DFT results

formula	symmetry	case	functional	remark	volume per atom [Å^3/atom]	expt.
SrNiGa6	P4/mmm	-	r²SCAN	-	18	-
Pd3Te8	R-3	at 4 GPa	MS0	-	23	-
ZnGa2S4	Fd-3m	-	GGA-PBEsol	-	18	-
ordered Mg0.4Cd0.6Se0.6Te0.4	R3m	-	PET-OMat-S (machine-learned potential)	-	31	-
M'-YTaO4	P2/c	-	MACE-MPA-0+D3(BJ) (machine-learned potential)	-	12	volume 12.22 Å³/atom (diffraction)
Hf3NbC2Si2	P3m1	-	r²SCAN	-	15	-
ordered Cd2Mn3Te0.5S1.5Se3	Pm	-	GGA-PBEsol	-	25	-
Ba2Ir3O8	C2/m	+1.2% (001) biaxial strain	GGA-PBEsol	-	15	-
C18H10S2	P21/c	-	rVV10	-	10	volume 10.55 Å³/atom (120 K, diffraction)
SnMo2S3Se3	P3m1	-	rev-vdW-DF2	-	21	-
MgAgZn2Te4	Ama2	-	r²SCAN	-	30	-
C10H8	P21/c	under an applied pressure of 0.5 GPa	r²SCAN+D3(BJ)	-	9	C10H8 (P21/c) at ambient pressure: volume 10.22 Å³/atom (173 K, diffraction)
KMn2S2	I4/mmm	-	r²SCAN	-	18	-
C3H7PO2	P-1	-	HSE06+D3	-	11	-
RuPt4Ni3Si4	Pm	-	r²SCAN	-	13	-
RhPdBi	P4/nmm	-	GGA-PBEsol	-	18	-
TiV2NbO8	P2/m	under an applied pressure of 7.5 GPa	r²SCAN	-	10	-
Pd2BiTe	P-6m2	-1.2% uniaxial strain along [1-100]	MACE-MPA-0 (machine-learned potential)	-	23	-
Sr4PdAg3	R-3m	-	LDA	-	25	-
ordered Zr0.5Ti0.5O2	I41md	under an applied pressure of 3 GPa	PET-OMAD-S+D3(BJ) (machine-learned potential)	-	11	-
C4H4S2	P21	-	r²SCAN+D3(BJ)-ATM	-	14	-
SnIn2Se4	R-3m	-	r²SCAN+rVV10	doubtful: two programs disagree under rev-vdW-DF2	26	-
C4H11NO2Te	Pmn21	under an applied pressure of 1.5 GPa	r²SCAN+D3(BJ)	-	8	-
TaSi3C2Ge2	P-4m2	-	r²SCAN	-	15	-